[PBEsol-1/2] NaAsS2 (space group P21/c), on the r2SCAN structure: theoretical E_g^dir = 2.01 eV [lab value: band gap = 2.23 eV]
[HSEsol] double perovskite O6Sr2TaY: theoretical electronic band gap = 5.49 eV [lab value: band gap = 4.7 eV (powder, diffuse reflectance)]
[PBE+D3] NiSi3Y (space group Cmmm, no. 65): mean atomic volume = 15.9 A^3/atom [lab value: NiSi3Y (Amm2): volume = 16.59 Å³/atom (diffraction)]
[OFR2] 1T-Se2Ti: unit-cell parameter a = 3.517 Å, c-axis length = 6.113 Å [lab value: a = 3.535, c = 6.004 Å (octahedral)]
[PET-OMat (a learned potential that was trained on PBE), at its own relaxed structure and not DFT's] NaCl-type SnTe: mean atomic volume = 32.9 A^3/atom [lab value: volume = 31.45 Å³/atom (diffraction)]
[optB88-vdW] MnI2 (space group P-3m1): mean atomic volume = 33.4 A^3/atom
[BEEF-vdW] PRe2 (space group Pnma, no. 62): bulk modulus K = 295 GPa [lab value: bulk modulus = 304 GPa (powder)]
[DFT (PBE)] GaS8V4 (space group F-43m, no. 216): mean atomic volume = 17.5 A^3/atom [lab value: volume = 17.34 Å³/atom (diffraction)]
[LAK] 3R-AgGaO2: polycrystalline shear modulus G = 42.8 GPa, isotropic Young's modulus = 117 GPa, Poisson's ratio of a randomly oriented polycrystal = 0.365, single-crystal elastic constant C11 = 248 GPa, single-crystal elastic constant C12 = 82.8 GPa, single-crystal elastic constant C13 = 63.2 GPa
[PET-OMATPES (a learned potential that was trained on r²SCAN), at its own relaxed structure and not DFT's] B2 AlRu (space group Pm-3m, no. 221): formation energy = -0.72 eV per atom [lab value: formation enthalpy = -120 kJ/mol, or -0.64 eV/atom]
[HSE06 hybrid DFT] CsCl-type AgLa (space group Pm-3m, no. 221): single-crystal elastic constant C33 = 74.5 GPa, single-crystal elastic constant C44 = 24.5 GPa, single-crystal elastic constant C66 = 24.5 GPa [lab value: C44 = 20.9 GPa (270 K, elastic constant measurement)]
[HSE06 hybrid DFT] LiBaB9O15 (space group R-3c), on the r2SCAN structure: theoretical electronic band gap = 7.43 eV
[r²SCAN+D3] half-Heusler CoSbTi: mean atomic volume = 16.4 A^3/atom
[vdW-DF3-opt2] monteponite (CdO) (remark: the same as without the splitting, since it is a metal in vdW-DF3-opt2): top Γ-point phonon frequency ν_max with the long-range dipole-dipole (LO-TO) correction = 253 cm⁻¹ [lab value: zone-centre LO phonon = 65.5 meV]
[HSE06 hybrid DFT] Cl2MoO (space group C2/m, no. 12): Mo spin moment = 0.74 Bohr magnetons
[SCAN] rock-salt NaCl (space group Fm-3m): formation energy = -2.12 eV per atom [lab value: formation enthalpy = -411 kJ/mol (298 K, thermochemical table)]
[r2SCAN meta-GGA] orthorhombic IrSi: cohesive energy = 6.63 eV per atom
[DFT-LDA] hexagonal AsMn: Mn spin moment = 1.73 Bohr magnetons, As spin moment = 0.00 Bohr magnetons [lab value: ordered moment = 2.7 μB (powder, for Mn, 293 K, form factor extrapolated to H = 0, neutron diffraction), ordered moment = 0.23 μB (NiAs type, for As, magnitude only, polarized neutron diffraction)]
[PBE+U] FO5PbSeV (space group Pbca, no. 61): theoretical E_g^dir = 2.92 eV
[LAK] CdTe: TO phonon wavenumber at the Brillouin zone centre = 130 cm⁻¹ [lab value: zone-centre TO phonon = 140 cm⁻¹ (cubic)]
[PBE+D3] orthorhombic CaCl2 (space group Pnnm): formation energy = -2.57 eV per atom [lab value: formation enthalpy = -795.1 kJ/mol, or -2.747 eV/atom (298 K, Kubaschewski thermochemical tables)]
[DFT (PBEsol)] HgIn2Se4 (space group I-4): mean atomic volume = 28.2 A^3/atom [lab value: volume = 28.00 Å³/atom (diffraction)]
[r2SCAN meta-GGA] Al2Co3O12Si3 garnet: mean atomic volume = 9.3 A^3/atom [lab value: volume = 9.40 Å³/atom (diffraction)]
[revPBE+D3] BaF4Ni (space group Cmc21, no. 36): formation energy = -2.75 eV per atom
[DFT (PBEsol)] A15 IrTi3 (space group Pm-3n, no. 223): Ti spin moment = 0.00 Bohr magnetons
[r2SCAN meta-GGA] O6RbTe2Y (space group Pnma, no. 62): theoretical electronic band gap = 3.50 eV
[DFT (PBEsol)] C40 CrSi2: unit-cell parameter a = 4.366 Å, c-axis length = 6.315 Å [lab value: a = 4.428, c = 6.369 Å (hexagonal CrSi2 type, 300 K)]
[AM05] wurtz-kesterite Li2Se4SnZn: mean atomic volume = 24.9 A^3/atom [lab value: volume = 24.45 Å³/atom (296 K, diffraction)]
[PBE+D3] CdI2-type FeI2 (remark: D3 may have made this false; in its own antiferromagnetic order): net magnetization = 0.00 Bohr magnetons per atom
[HSE06 hybrid DFT] α-NaS2Sb: theoretical E_g^dir = 1.69 eV [lab value: NaS2Sb (alloy, Fm-3m): smallest direct gap = 2.0 eV (film, optical absorption)]
[PBE+D3] Ti2InC (space group P63/mmc) (remark: the same as without the splitting, since it is a metal in PBE+D3): top Γ-point phonon frequency ν_max with the long-range dipole-dipole (LO-TO) correction = 650 cm⁻¹
[HSE06+D3] L10 HgPt: unit-cell parameter a = 2.953 Å, c-axis length = 3.834 Å [lab value: a = 2.971, c = 3.825 Å (diffraction)]